DFT results

crystal	symmetry	theory	remark	result	experimental value
CuAu-ordered Ga$_{0.5}$Al$_{0.5}$As	P-4m2, tetragonal	r2SCANh	-	computed least direct gap 2.06 eV; computed band gap with spin-orbit coupling 1.85 eV; density 4.51 g/cm³; energy above competing phases 5 meV/atom	-
Gd$_4$N$_2$S$_3$	C2/m, monoclinic	HSE06	-	computed least direct gap 2.27 eV	-
luzonite-type In$_{0.25}$Ga$_{0.75}$P	-	HSE06	-	computed least direct gap 2.05 eV; computed band gap with spin-orbit coupling 2.01 eV	-
cubic boron arsenide	-	HSE06	-	computed least direct gap 4.11 eV	smallest direct gap 4.12 eV (298 K, ellipsometry)
kesterite AgCuZnSnS$_4$	-	HSE06	-	computed least direct gap 1.35 eV; computed band gap with spin-orbit coupling 1.35 eV	AgCuZnSnS4 (I-4): band gap 1.57 eV (film, reflectance)
InSbTe$_3$	R3m, rhombohedral	HSE06+D3	-	computed least direct gap 0.72 eV; computed band gap with spin-orbit coupling 0.00 eV; density 6.88 g/cm³; energy above competing phases 7 meV/atom	-
TbZn3P3	P63/mmc	HSE06	4f levels left out	computed least direct gap 1.91 eV; computed band gap with spin-orbit coupling 0.69 eV	-
In$_2$SnSe$_4$	Cc, monoclinic	HSE06	-	computed least direct gap 1.95 eV; computed band gap with spin-orbit coupling 1.84 eV	-